RPBE gives a (110)-oriented B2 MgAg surface an adsorption energy of atomic chlorine at the GGA-RPBE level of -1.45 eV, an OH adsorption energy (RPBE) of -0.95 eV and a DFT-RPBE adsorption energy of atomic chlorine minus that of OH of -0.49 eV. HSE06 predicts that SrLaCuS3 [Pnma] has a calculated bandgap energy of 2.4 eV. When SrLaCuS3 (alloy, Pnma) is measured, the band gap is 1.86 eV (diffuse reflectance). r2SCAN gives a (210)-oriented CaMgAl2Si2N6 surface [Pc] a surface energy of 2.1 J/m². r²SCAN+U predicts that Ba3PtV4(PO4)8 [P1] has a formation enthalpy of -2.6 eV/atom. HSE06 predicts that Sn7H [P-3m1] has a calculated lowest direct bandgap of 0.05 eV. r2SCAN gives Lu3AlS6 [Ia-3] a magnetic moment of 0.0 μ_B/atom. r²SCAN+rVV10 predicts that NaAcTe2 [R-3m] has a B0 of 29 GPa. r2SCAN predicts that YIn(CN2)2 [Pbcn] has a B0 of 53 GPa. r2SCAN predicts that the (021) surface of Zn2Ga2O5 [Cmcm] has a surface energy of 0.7 J/m². r2SCAN predicts that cubic rubidium copper trifluoride has a maximum local magnetic moment of 0.77 Bohr magnetons, a saturation magnetisation μ_0M_s of 0.17 T, a modulus of the electron spin polarization P(EF) of 100 % and an energy gain of the FM state over the most stable alternative spin configuration of 21.3 meV per magnetic atom. r2SCAN predicts that SrPd5 [P6/mmm] has a formation enthalpy of -0.4 eV/atom. r2SCAN gives a (0001)-oriented Tl2Hf5TaSb3S18 surface [P321] a surface energy of 0.1 J/m². r2SCAN predicts that HfTiC2 [R-3m] has a formation enthalpy of -1.0 eV/atom. r2SCAN predicts that LiNb7O12 [P21/c] has an elastic shear modulus of 60 GPa and a modulus of elasticity in tension of 160 GPa. r2SCAN gives Ru5Al3 [Im-3m] a formation enthalpy of -0.5 eV/atom. r2SCAN predicts that In2Sn2O7 [Fd-3m] has a formation enthalpy of -1.8 eV/atom. r²SCAN+U+rVV10 predicts that TlFe(CO3)(SeO3) [R3] has an elastic shear modulus of 17 GPa and a modulus of elasticity in tension of 45 GPa. HSE06 predicts that γ-bismuth triborate has a calculated lowest direct bandgap of 4.88 eV. HSE06 predicts that Mg14CdZnO16 [P4/mmm] has a calculated bandgap energy of 4.6 eV. r2SCAN predicts that TlZnInF6 [Pnma] has an EST (hole) of 1.17 eV and a position of the hole polaron level relative to the valence band edge of 2.93 eV. r²SCAN+rVV10 gives a (011)-oriented AgInSeS surface [I2_12_12_1] a surface energy of 0.5 J/m². r2SCAN gives SrIrZn [Cmcm] a magnetic moment of 0.0 μ_B/atom. HSE06+D3 predicts that Cu2AuPS4 [I-4] has a V/N of 18 Å^3/atom. r2SCAN gives PdF2-type magnesium fluoride a formation enthalpy of -3.8 eV/atom. As measured, MgF2 (P42/mnm) has a formation enthalpy of -1124 kJ/mol (298 K, experimental value from the JANAF tables). r2SCAN gives lanthanum hafnate pyrochlore a magnetic moment of 0.0 μ_B/atom. r2SCAN gives palladium diphosphide [C2/c] a V/N of 17 Å^3/atom. r2SCAN predicts that RbHfAsS [P2_1/m] has an energy relative to competing phases of 30 meV per atom. r2SCAN gives La5Pd3 [I4/mcm] a maximum local magnetic moment of 0.14 Bohr magnetons, a saturation magnetisation μ_0M_s of 0.08 T, a modulus of the electron spin polarization P(EF) of 11 % and an energy gain of the FM state over the most stable alternative spin configuration of 9 meV per magnetic atom. r²SCAN+rVV10 gives Zn4GeTe5 [I-4] a density of 5.41 g/cc, an energy relative to competing phases of 105 meV per atom and a cohesive energy per atom of 2.67 eV/atom. HSE06 predicts that LiZnScO3 [Pnma] has a calculated lowest direct bandgap of 4.89 eV. r²SCANh gives Be7H4Te5 [P1] a V/N of 17 Å^3/atom. r2SCAN gives Hf13Mo3N16 [P3m1] an elastic shear modulus of 167 GPa and a modulus of elasticity in tension of 418 GPa.